DFT results

According to PET-OMAD-S (machine-learned potential), LiCuIn2S4 [I-4] (remark: without LO-TO splitting) has a highest-frequency Γ mode without LO–TO splitting of 390 cm^-1.

At the r²SCAN level, L10 AuCu [P4/mmm] (biaxially strained by +0.5% in the (001) plane) (remark: doubtful) shows a mean Fermi speed of 9.878 10⁵ m/s and an energy relative to the unstrained structure of 0.553 meV per atom.

According to GGA-PBE, ZrGeO4 [Pmn21] (biaxially strained by +1.5% in the (100) plane) has an atomic volume of 11.6 Å3/atom. In the lab, unstrained ZrGeO4 (I41/a) shows a volume of 10.41 Å³/atom (diffraction).

At the GGA-PBEsol level, GdCu5 [P6/mmm] (+2% biaxial strain in the (0001) plane, other dimensions held) shows an average distance from each atom to its closest neighbor of 2.565 Å, a distance from gadolinium to the closest atom in its first coordination shell of 2.937 Å and a maximum distance from Gd to its first-shell neighbors of 3.243 Å.

At the r2SCAN+SOC level, ScSbTe3 [P3m1] (remark: doubtful) shows a conduction-band effective mass of 1.74 m₀.

At the GGA-PBE level, Cs6OCl4 [R-3c] (biaxially strained by +2% in the (0001) plane) shows a lattice parameter a of 13.83 Å, a unit cell dimension c of 16.74 Å, a calculated density of 3.433 g/cc, an average distance from each atom to its closest neighbor of 3.134 Å, a distance from cesium to the closest atom in its first coordination shell of 2.884 Å and a maximum distance from Cs to its first-shell neighbors of 2.884 Å. In the lab, unstrained Cs6OCl4 (R-3c) shows a = 13.247, c = 16.58 Å (diffraction).

According to AM05, an ultrathin sheet of PbO (strained +1% along both in-plane axes) has an energy relative to the unstrained structure of 1.303 meV per atom and a mean in-plane 2D stress (positive = tensile) of 0.492 N/m.

At the HSE06@PBE level, Sb2SSeI2 [Pmn21] ([100]–[001] shear strain: +1.8%) shows a calculated band-gap energy of 2.10 eV.

According to PBE+U, schafarzikite-type CoSb2O4 has an atomic volume of 16.0 Å3/atom.

According to r²SCAN, olivine Mg2SiO4 has a lattice parameter a of 10.16 Å, a cell length b of 5.962 Å, a unit cell dimension c of 4.748 Å, a calculated density of 3.249 g/cc, an average distance from each atom to its closest neighbor of 1.754 Å and a distance from silicon to the closest atom in its first coordination shell of 1.617 Å. In the lab, it shows a = 10.201, b = 5.984, c = 4.755 Å (diffraction, on the paper's own axes) and a density of 3.22 g/cm³ (forsterite, specific gravity).

At the PET-OMat-S+D3(BJ) (machine-learned potential) level, TaVMo2O11 [R3m] shows a bulk modulus B_0 of 67 GPa.

At the GGA-PBEsol level, ordered ZnS0.75Se0.25 [P3m1] (under uniaxial strain of -1% in the [11-20] direction) shows an average strain perpendicular to the loading direction of 0.297 %.